Simulation summary

Task: estimate the PET-MAD-S 1.6+D3(BJ) (machine-learned potential) result for BClBrI [P21/m].
Answer: volume 32 Å³ per atom

Task: estimate the DFT-PBEsol result for W3VC4 [Cmm2].
Answer: volume 10 Å³ per atom

Q: What does r2SCAN+D3(BJ) give for YZr₄O₉ [P1] (pressure: 10 GPa)?
A: The volume is 12 Å³ per atom.

Q: What does PET-OMat-S (machine-learned potential) give for BeAgVO4 [I-4]?
A: The volume is 14 Å³ per atom.

Task: estimate the DFT (r2SCAN) result for CsAgSi2 [P42/mmc].
Answer: volume 49 Å³ per atom

Task: estimate the DFT-PBEsol result for In4GaN5 [I-4].
Answer: volume 15 Å³ per atom

Task: estimate the r2SCAN+SOC result for CdSbP [P1].
Answer: volume 27 Å³ per atom

Q: What does DFT (LDA) give for MgWO₄ (magnesium tungstate) [I4₁/a]?
A: The volume is 10 Å³ per atom.
In the lab, MgWO4 (P2/c) shows a volume of 10.98 Å³/atom (diffraction).

Task: estimate the DFT (r2SCAN) result for InBSb2 [P-4m2].
Answer: volume 26 Å³ per atom

Q: What does HSE06+D3(BJ) give for La₃HF₂Cl₆ [Cm]?
A: The volume is 23 Å³ per atom.

Task: estimate the BEEF-vdW result for InGa₂B₂As₅ [R3m].
Answer: volume 21 Å³ per atom

Q: What does hybrid DFT (HSE06) give for RbSnSb [R3m]?
A: The volume is 39 Å³ per atom.

Task: estimate the vdW-DF-cx result for ScPt₂Zn [I4/mmm].
Answer: volume 15 Å³ per atom

Task: estimate the DFT-PBEsol result for Hg₄Se₃S [Amm2] (uniaxial [010] strain of -3%).
Answer: volume 29 Å³ per atom

Q: What does DFT-PBEsol give for MgBe₂As₂ [P-3m1]?
A: The volume is 16 Å³ per atom.

Q: What does MACE-MPA-0 (machine-learned potential) give for YAsO₃ [R3m]?
A: The volume is 18 Å³ per atom.

Q: What does mBEEF give for Pb₂BiNbO₆ [P4/mmm]?
A: The volume is 15 Å³ per atom.

Q: What does DFT (LDA) give for HfTe [P-6m2]?
A: The volume is 22 Å³ per atom.

Task: estimate the DFT-PBEsol result for CrNiAuPd [Pmmm].
Answer: volume 14 Å³ per atom

Q: What does SevenNet-0 (machine-learned potential) give for CaAl₂O₄ (monocalcium aluminate) [P2₁/m] (biaxial ε∥ = +1.6%, (001) plane)?
A: The volume is 11 Å³ per atom.
In the lab, unstrained CaAl2O4 (P21/c) shows a volume of 12.76 Å³/atom (diffraction).

Task: estimate the r2SCAN+SOC result for Y₂SH₄ [R-3m].
Answer: volume 12 Å³ per atom

Q: What does hybrid DFT (HSE06) give for SrPdF6 [Fm-3m] (+3% biaxial strain in the (001) plane)?
A: The volume is 21 Å³ per atom.

Task: estimate the DFT-PBEsol result for InAl₂SbAs₂ [Immm].
Answer: volume 21 Å³ per atom

Q: What does DFT (r2SCAN) give for Cu₂SnSb₂ [R-3m]?
A: The volume is 21 Å³ per atom.

Q: What does HSEsol give for MgLaAg₂Al [I-4m2]?
A: The volume is 22 Å³ per atom.

Task: estimate the DFT-PBEsol result for In2PtAg [P4/mmm].
Answer: volume 18 Å³ per atom

Q: What does DFT (r2SCAN) give for rock-salt calcium selenide?
A: The volume is 26 Å³ per atom.

Task: estimate the PET-MAD-S 1.6 (machine-learned potential) result for Ti2MoGeSi5 [C2].
Answer: volume 14 Å³ per atom

Q: What does DFT-PBEsol give for InAlGa₂As₂Sb₂ [Pm]?
A: The volume is 27 Å³ per atom.

Q: What does PET-OMat-S (machine-learned potential) give for CoGa2Se4 [I-42m]?
A: The volume is 25 Å³ per atom.

Task: estimate the WC result for rock-salt cesium fluoride [Fm-3m] (biaxial ε∥ = +2.25%, (001) plane).
Answer: volume 28 Å³ per atom
In experiments on unstrained CsF (Fm-3m), the volume is 27.11 Å³/atom (diffraction).

Q: What does DFT-PBEsol give for CdZn₃Hg₂S₅Se [Cm] (biaxial ε∥ = +1.2%, (001) plane)?
A: The volume is 23 Å³ per atom.